PBE gives CsSnClI2 (P4/mmm) a cell volume per atom of 45 A^3/atom. PBE gives BaAg2Se2 (I4/mmm) (-2% biaxial strain in the (001) plane) a cell volume per atom of 25 A^3/atom. r2SCAN gives Ba3ZrTi2O9 (Pmm2) a cell volume per atom of 14 A^3/atom. rVV10 gives α-MoCl3 (C2/m) ((001) biaxial strain, ε = -3.6%) a cell volume per atom of 22 A^3/atom. When unstrained MoCl3 (C2/m) is measured, the volume is 22.22 Å³/atom (diffraction). LDA predicts that CdZrCSe (P3m1) (+1% [0001] uniaxial strain) has a cell volume per atom of 21 A^3/atom. MACE-MPA-0 (machine-learned potential) gives HfVO4 (Cmmm) a cell volume per atom of 12 A^3/atom. PBEsol predicts that SiGe (Pmma) has a cell volume per atom of 21 A^3/atom. PBEsol predicts that VNbO5 (Pm) (-0.8% biaxial strain in the (001) plane) has a cell volume per atom of 12 A^3/atom. LDA predicts that Cd3ZnS4 (P-43m) (at 4.5 GPa) has a cell volume per atom of 21 A^3/atom. PET-OMat-S (machine-learned potential) gives Ti3Co3GeSi2 (P-6) a cell volume per atom of 13 A^3/atom. MACE-MPA-0 (machine-learned potential) predicts that ZrTiN2 (P4/mmm) (-0.5% [001] uniaxial strain) has a cell volume per atom of 11 A^3/atom. LDA predicts that rutile WO2 (P42/mnm) ((001) biaxial strain, ε = -3%) has a cell volume per atom of 10 A^3/atom. In the lab, unstrained WO2 (P21/c) shows a volume of 11.09 Å³/atom (diffraction). PET-OMat-S (machine-learned potential) gives WTiSi2 (Imm2) (-0.5% [001] uniaxial strain) a cell volume per atom of 15 A^3/atom. SevenNet-l3i5 (machine-learned potential) gives HfZrGe2O8 (I-4) (+2.25% biaxial strain in the (100) plane) a cell volume per atom of 11 A^3/atom. revPBE predicts that HfW2TiO8 (Cmm2) ((001) biaxial strain, ε = -1.5%) has a cell volume per atom of 12 A^3/atom. r2SCAN gives R-phase BiFeO3 (at 5 GPa) a cell volume per atom of 12 A^3/atom. Measurements on BiFeO3 (R3c) at ambient pressure find a volume of 12.46 Å³/atom (298 K, diffraction).